First-principles data

Cs2InBiBr6 (Fm-3m) by GGA-PBEsol => theoretical electronic band gap 0.3 eV
Ba3SrGe2O6 (P-3m1) by r²SCAN => heat of formation -2.5 eV/atom
BeAl2SiN4 (I-42m, #121) by GGA-PBEsol (remark: without LO-TO splitting) => ω_max(Γ) 802 cm⁻¹
InGaCrAlO6 (R3, #146), ↑↑↓ spin order by PBEsol+U => net magnetization 0.1 μ_B/atom
MgHg4SeTe4 (Imm2), on the lattice of CdHg4SeTe4 by SOGGA => theoretical electronic band gap 0.0 eV
BaAgBi (P63/mmc) by GGA-PBEsol => volume per atom 32 A^3/atom [measured: volume 32.39 Å³/atom (diffraction)]
MgIrRuMnC (Pmmm) by PBEsol+DMFT (remark: not the ground state) => maximum PM-phase persistent d-shell moment 3.055 μ_B, largest instantaneous d-shell magnetic moment 3.310 μ_B
Sr2HfNbS6 (P4/mmm, #123) by MACE-MPA-0 (machine-learned potential) => volume per atom 24 A^3/atom
Cu2GaFeO4 (P-6m2, #187) by HSE => largest local spin magnetic moment μ_spin 4.172 μ_B
Th4N2Bi2SO (C222, #21), (100) biaxial strain, ε = +1.5% by r2SCAN-L => theoretical electronic band gap 0.4 eV
Ba3As2S8 (P-3m1, #164), under biaxial strain of +1.5% in the (0001) plane, other dimensions fixed by HSE => theoretical electronic band gap 2.4 eV
MgC2 (magnesium acetylide) (P4_2/mnm, #136) by rev-vdW-DF2 => shear modulus (VRH average) 27.43 GPa, E_VRH 74.00 GPa, elastic stiffness constant C11 134.7 GPa, elastic stiffness constant C12 121.1 GPa, elastic stiffness constant C13 35.75 GPa
SnSe (P-6m2) by LDA => elastic Debye temperature θD 177.1 K [measured: SnSe (Pnma): Debye temperature 189 K (polycrystal, calorimetric, T^3 term of the low-temperature heat capacity)]
Sr2WTiO6 (C2/m, #12), under uniaxial strain of -0.8% in the [100] direction by PBEsol+DMFT => maximum PM-phase persistent d-shell moment 0.081 μ_B, largest instantaneous d-shell magnetic moment 1.304 μ_B, quasi-particle mass in units of the bare band mass 1.061
GeSbTe3 (R3m), +4.5% biaxial strain in the (0001) plane by HSE => average DOS within approximately ±0.2 eV of the Fermi level 0.602 states/eV per atom
SbIn3S4Te2 (Cm, #8), under uniaxial strain of +1.6% in the [001] direction by HSE => maximum first-shell bond length around tellurium 3.021 Å